{"formula": "MoTi4N5", "sg": "I4/mmm, #139", "xc": "HSE06 hybrid DFT", "elastic stiffness c33 [GPa]": 651.4, "elastic stiffness c44 [GPa]": 121.0, "isotropic Poisson ratio (VRH)": 0.268, "v_L (polycrystal) [km/s]": 9.433, "S-wave velocity of the polycrystalline material [km/s]": 5.310, "elastic-constant Debye temperature T_D [K]": 832.7}
{"formula": "Y2Sn3", "sg": "Cmcm, #63", "xc": "PET-OMat-S (machine-learned potential)", "remark": "without LO-TO splitting", "highest phonon wavenumber at q = 0 (without LO–TO splitting) [cm⁻¹]": 185}
{"formula": "MnFe14Al", "sg": "Cmmm, #65", "xc": "DFT (PBEsol)", "DOS near E_F (about ±0.4 eV) [states/eV per atom]": 1.043, "spin polarisation near the Fermi level [%]": 25.22, "largest atomic spin magnetic moment [μB]": 2.188}
{"formula": "Sc4SnAsTe2", "sg": "P2/m, #10", "xc": "HSE06 hybrid DFT", "cell volume per atom [Å^3/atom]": 24.1}
{"formula": "MnCo7", "sg": "I4/mmm, #139", "xc": "OFR2", "DOS near E_F (about ±0.2 eV) [states/eV per atom]": 0.966, "spin polarisation near the Fermi level [%]": -70.64, "largest atomic spin magnetic moment [μB]": 3.004}
{"formula": "RbKCu2C4", "sg": "P-4m2, #115", "xc": "rSCAN", "remark": "doubtful", "hole effective mass m_h* harmonically averaged over directions [m0]": 1.117}
{"formula": "Cs2CoSeSF", "sg": "Cm, #8", "xc": "PET-OMat-S+D3(BJ) (machine-learned potential)", "remark": "without LO-TO splitting", "highest phonon wavenumber at q = 0 (without LO–TO splitting) [cm⁻¹]": 312}
{"formula": "CaPb2S3", "sg": "P-3m1, #164", "xc": "r2SCAN meta-GGA", "electron effective mass m* [m0]": 0.26}
{"formula": "stannite Cu2ZnGeSe4", "sg": "I-42m", "xc": "HSE06 hybrid DFT", "cell volume per atom [Å^3/atom]": 22.1, "expt.": "volume 21.73 Å³/atom (diffraction)"}
{"formula": "Li3PSe4", "sg": "Pmn21, #31", "case": "ε_biax = -0.8% in the (010) plane", "xc": "DFT (PBEsol)", "E_strain [meV/atom]": 0.316, "mean in-plane normal stress in the tension-positive convention [GPa]": -0.277}
{"formula": "FeCoPt2Ni2", "sg": "P-6m2, #187", "case": "pressure: 4 GPa", "xc": "MS-PBEl", "magnetization M [μB/atom]": 1.18}
{"formula": "Cd3SnMgSe5", "sg": "R3m", "xc": "DFT (PBEsol)", "cell volume per atom [Å^3/atom]": 22.7}
{"formula": "Ag2Au6BiSb", "sg": "C2", "xc": "PET-OMAD-S (machine-learned potential)", "bulk modulus [GPa]": 115}
{"formula": "BaPt2Ge", "sg": "P63/mmc, #194", "xc": "DFT (PBEsol)", "E_f [eV per atom]": -0.68}
{"formula": "Mg2Ge2P3As", "sg": "Pm, #6", "case": "-2% [001] uniaxial strain", "xc": "r2SCAN meta-GGA", "cell volume per atom [Å^3/atom]": 22.7}
{"formula": "Ba3In2As2P2", "sg": "Cm, #8", "case": "ε_biax = +1.5% in the (001) plane", "xc": "r2SCAN0", "computed energy band gap [eV]": 1.69}
{"formula": "Pt3Ag7", "sg": "C2/m, #12", "xc": "EAM (force field)", "cell volume per atom [Å^3/atom]": 15.8}
{"formula": "C2H8MgN2O4S2", "sg": "P21/c, #14", "case": "pressure: 8 GPa", "xc": "r2SCAN+D3(BJ)", "computed energy band gap [eV]": 4.06}
{"formula": "Pb2Ta2O7", "sg": "Fd-3m, #227", "case": "constrained to the Ca2Ta2O7 lattice", "xc": "HSE06 hybrid DFT", "computed minimum direct band gap [eV]": 2.457}
{"formula": "AgGaSe2", "sg": "P-4m2, #115", "xc": "r2SCAN meta-GGA", "a-axis length [Å]": 3.953, "lattice constant c [Å]": 6.351, "ρ [g cm⁻³]": 5.614, "mean NN distance [Å]": 2.488, "expt.": "AgGaSe2 (chalcopyrite, I-42d): density 5.84 g/cm³ (X-ray)"}
{"formula": "Ga2AlP3", "sg": "F222", "xc": "HSE06 hybrid DFT", "DOS near E_F (about ±0.2 eV) [states/eV per atom]": 0.278}
{"formula": "Cd6Se5Te", "sg": "P-3m1, #164", "xc": "TASK", "DOS near E_F (about ±0.4 eV) [states/eV per atom]": 0.083}
{"formula": "Nb2Co3NiSi6", "sg": "R3m, #160", "case": "constrained to the V2Co3NiSi6 lattice", "xc": "mBEEF", "DOS near E_F (about ±0.4 eV) [states/eV per atom]": 0.344}
{"formula": "TiNiPtAl", "sg": "F-43m", "xc": "PBEsol+DMFT", "computed energy band gap [eV]": 0.00}
{"formula": "CrAs2", "sg": "Pnn2, #34", "case": "pressure: 5 GPa", "xc": "N12", "cell volume per atom [Å^3/atom]": 15.4}
{"formula": "Mn3Pt5", "sg": "P2/m, #10", "xc": "r2SCAN meta-GGA", "DOS near E_F (about ±0.4 eV) [states/eV per atom]": 0.514, "largest atomic spin magnetic moment [μB]": 3.969}
{"formula": "Gd3TiO", "sg": "P-4m2, #115", "case": "constrained to the Gd3ZrO lattice", "xc": "r2SCAN meta-GGA", "remark": "doubtful", "elastic stiffness c44 [GPa]": 48.74, "isotropic Poisson ratio (VRH)": 0.264, "v_L (polycrystal) [km/s]": 3.786, "S-wave velocity of the polycrystalline material [km/s]": 2.145, "elastic-constant Debye temperature T_D [K]": 247.5}
{"formula": "Fe3Ni2", "sg": "R-3m, #166", "xc": "r2SCAN meta-GGA", "E_f [eV per atom]": 0.03}
{"formula": "Y4Bi2Se9", "sg": "P-1, #2", "case": "constrained to the Bi2Sb4Se9 lattice", "xc": "DFT-LDA", "computed minimum direct band gap [eV]": 1.658}
{"formula": "ZrSSe", "sg": "R3m, #160", "xc": "optB88-vdW", "computed minimum direct band gap [eV]": 0.920}
{"formula": "Sc4S3", "sg": "Cmmm", "xc": "DFT (PBEsol)", "DOS near E_F (about ±0.2 eV) [states/eV per atom]": 0.463}
{"formula": "Cd5HgSTe5", "sg": "Pmm2, #25", "xc": "PBEsol+U", "computed energy band gap [eV]": 0.19}